triclinic NaMnO<sub>2</sub> in P-1 (pressurized to 4.5 GPa) was studied in PBE, where its average volume per atom equals 11 A^3/atom. Measurements on NaMnO2 (C2/m) at ambient pressure find a volume of 10.70 Å³/atom (diffraction). Within LDA+U, CuGe2SnO5 in P3m1 is found to have a total magnetic moment per atom of 0.0 μ_B/atom. triclinic Li<sub>3</sub>Cr<sub>2</sub>MnO<sub>6</sub> in P-1 was studied in PBE+U, where its average volume per atom equals 9 A^3/atom. Within Tersoff (force field), orthorhombic SiO<sub>2</sub> in Imma (+1.6% biaxial strain in (100), no Poisson relaxation) is found to have a lowest optical phonon frequency at Γ (imaginary shown as negative) of -162.1 cm-1. Within AM05, hexagonal Ta<sub>3</sub>FeS<sub>6</sub> in P6<sub>3</sub>22 is found to have a DOS near E<sub>F</sub> (about ±0.4 eV) of 0.383 states/eV per atom, a spin polarization P close to the Fermi level of 1.09 % and a maximum local spin moment of 0.283 Bohr magnetons. TiVO4 in I-4m2 (started as I-4m2) was studied in r²SCAN+D3(BJ)-ATM, where its total magnetic moment per atom equals 0.2 μ_B/atom. Within PET-MAD-S 1.6 (machine-learned potential), rhombohedral La<sub>2</sub>PbHfO<sub>6</sub> in R-3 (+3% biaxial strain in (0001), no Poisson relaxation) is found to have a strain energy of 25.80 meV/atom and a mean in-plane stress (negative in compression) of 7.972 GPa. An isolated sheet of GeSb<sub>2</sub>S<sub>4</sub> (constrained to the GeSb<sub>2</sub>Se<sub>4</sub> lattice) was studied in LDA (remark: doubtful), where its DOS near E<sub>F</sub> (about ±0.2 eV) equals 0.138 states/eV per atom.